HfSiO4 [P-4m2], at 20 GPa
functional: PBE
cell parameter a: 3.273 Å
c-axis lattice parameter: 5.189 Å
theoretical density: 8.083 g/cc
average nearest-neighbor distance: 1.868 Å
average of the 4 shortest interatomic distances from the Si site: 1.809 Å
measured: HfSiO4 (hafnon (zircon type), I41/amd) at ambient pressure: density 6.97 g/cm³

GeSiO4 [P-3m1], at 6 GPa
functional: PBE
cell parameter a: 5.355 Å
c-axis lattice parameter: 8.872 Å
theoretical density: 2.482 g/cc
average nearest-neighbor distance: 1.637 Å
shortest bond length from Si to its first coordination sphere: 1.597 Å
first-shell Si bond distance (max.): 1.619 Å

B4 Fe1 Lu1 [No. 55]
functional: PBE
cell parameter a: 5.829 Å
b: 11.27 Å
c-axis lattice parameter: 3.318 Å

S1 Se1 Zn2 [No. 156]
functional: PBE
cell parameter a: 3.948 Å
c-axis lattice parameter: 6.484 Å
theoretical density: 4.587 g/cc
average nearest-neighbor distance: 2.392 Å
shortest bond length from Zn to its first coordination sphere: 2.360 Å
first-shell Zn bond distance (max.): 2.488 Å

Hg2SSe [P3m1], +1.2% biaxial strain in the (0001) plane
functional: PBE
cell parameter a: 4.380 Å
c-axis lattice parameter: 21.05 Å
theoretical density: 7.299 g/cc
average nearest-neighbor distance: 2.641 Å
shortest bond length from Hg to its first coordination sphere: 2.597 Å
first-shell Hg bond distance (max.): 2.722 Å

Al2 Cr2 O9 Y2 [No. 55]
functional: PBE+U
cell parameter a: 7.422 Å
b: 8.540 Å
c-axis lattice parameter: 5.910 Å

Fe2AlB2 MAB phase
functional: PBE
cell parameter a: 2.915 Å
b: 11.02 Å
c-axis lattice parameter: 2.853 Å
theoretical density: 5.809 g/cc
average nearest-neighbor distance: 2.011 Å
measured: a = 2.923, b = 11.046, c = 2.875 Å (diffraction, on the paper's own axes)

Ge2 Pb1 Sn1 Te5 [No. 156], under biaxial strain of +1% in the (0001) plane
functional: rev-vdW-DF2
cell parameter a: 4.317 Å
c-axis lattice parameter: 16.98 Å
theoretical density: 6.719 g/cc
average nearest-neighbor distance: 2.978 Å
shortest bond length from Pb to its first coordination sphere: 3.047 Å
first-shell Pb bond distance (max.): 3.047 Å